Q: What does SCAN+rVV10 give for Be₈ZrTa₃ [Fmmm]?
A: The enthalpy of formation is -0.17 eV atom⁻¹.

Q: What does MS-PBEl give for Zr2RuPt3Si4 [P-4m2]?
A: The volume per atom is 15.9 Å³ per atom.

Q: What does DFT-PBEsol give for FePdSb [P4/nmm] (magnetic moments in a 90° spiral)?
A: The average nearest-neighbour interatomic distance is 2.694 angstrom.

Q: What does DFT (LDA) give for ordered Ga₀.₁₂₅Al₀.₈₇₅P₀.₂₅As₀.₇₅ [Pm]?
A: The hole effective mass (harmonic mean over directions) is 0.239 m0.

Experiment gives KCuC2 (P42/mmc) a volume of 22.92 Å³/atom (diffraction).
Task: estimate the DFT-r2SCAN result for KCuC₂ [P4/mmm].
Answer: volume per atom 22.3 Å³ per atom

When Zn5In2S8 (hexagonal) is measured, the band gap is 2.84 eV.
Task: estimate the AM05 result for Zn₅In₂S₈ [I4̄m2].
Answer: calculated bandgap energy 1.60 eV

Task: estimate the DFT-PBEsol result for Zr₂ZnAl [P4/mmm].
Answer: lowest zone-centre optic mode frequency (negative when imaginary) 125.3 cm-1

Q: What does PET-OMAD-S (machine-learned potential) give for Cu4Zn2SnGeSe8 [C2]?
A: The volume per atom is 22.0 Å³ per atom.

Task: estimate the DFT-HSE06 result for ZnPb₄S₂Se₃ [I4̄m2].
Answer: calculated bandgap energy 0.72 eV

Task: estimate the r2SCAN+rVV10 result for ZrPtSe₂Te₂ [Cm].
Answer: volume per atom 26.2 Å³ per atom

Q: What does HISS give for TiV₆Mn₂ [C2/m]?
A: The calculated bandgap energy is 0.00 eV.

Q: What does DFT-PBEsol give for ordered HgS₀.₂₅Te₀.₇₅ [P4̄3m] (+0.75% (001) biaxial strain)?
A: The volume per atom is 32.3 Å³ per atom.

Q: What does PET-OMat-S (machine-learned potential) give for Fe₃PtPdNi₇ [Fmmm] (ordering with Fmmm symmetry, 80% of pairs unlike)?
A: The enthalpy of formation is -0.10 eV atom⁻¹.

Experiment gives CaC2 (C11, I4/mmm) a formation enthalpy of -59.8 kJ/mol (298 K).
Task: estimate the WC result for CaC₂ [P4₂/mnm] (remark: doubtful: it includes the strain energy of another functional's geometry).
Answer: enthalpy of formation 0.09 eV atom⁻¹

Task: estimate the DFT-PBEsol result for Sc₆Sn₂S [P3̄m1].
Answer: enthalpy of formation -0.82 eV atom⁻¹

Q: What does rev-vdW-DF2 give for MoCl6 [P-31m] (at 0.5 GPa)?
A: The volume per atom is 23.6 Å³ per atom.

Task: estimate the DFT-PBEsol result for Hf₄Ag₃AuCu₁₆ [P4̄3m] (at 3 GPa).
Answer: volume per atom 13.2 Å³ per atom

Q: What does DFT-HSE06 give for Lu₃InO₆ [R3̄]?
A: The calculated lowest direct band-gap energy E_dir is 5.122 eV.

Task: estimate the DFT-PBEsol result for ordered HfGe₀.₇₅Sn₀.₂₅ [Cmm2] (remark: doubtful: it relaxed to a cell whose proportions differ from the given one's by over 8%).
Answer: reflectance at 589 nm 54.15 %, real part of the complex refractive index at 589 nm 3.922, optical extinction coefficient at a wavelength of 589 nm 3.161, real part of the complex refractive index at 193 nm 1.443 and optical extinction coefficient at a wavelength of 193 nm 2.726

Q: What does vdW-DF-cx give for Ag₈Ni [I4/mmm]?
A: The volume per atom is 16.3 Å³ per atom.

Task: estimate the DFT-HSE06 result for ordered Pd₄Te₀.₅S₀.₅ [P4̄].
Answer: density of states N(E) averaged over approximately EF ± 0.2 eV 0.339 states/eV per atom

Q: What does DFT-r2SCAN give for CuGa₄MnSe₈ [R3m]?
A: The calculated density is 5.656 g/cm³, the average nearest-neighbour interatomic distance is 2.460 angstrom, the a-axis lattice constant is 7.544 angstrom, the unit-cell parameter c is 18.39 angstrom and the first-shell ⟨d⟩ at the Ga site is 2.573 angstrom.

Q: What does SevenNet-0+D3(BJ) (machine-learned potential) give for Na₂SrBe₂F₈ [R3̄m]?
A: The volume per atom is 11.6 Å³ per atom.

Q: What does PBEsol+DMFT give for Ti₂CoSi₂ [P4/mbm]?
A: The largest paramagnetic-state d-shell local moment at long times is 0.132 μ_B, the largest unscreened (instantaneous) d-shell local moment is 1.631 μ_B and the quasiparticle mass renormalisation is 1.251.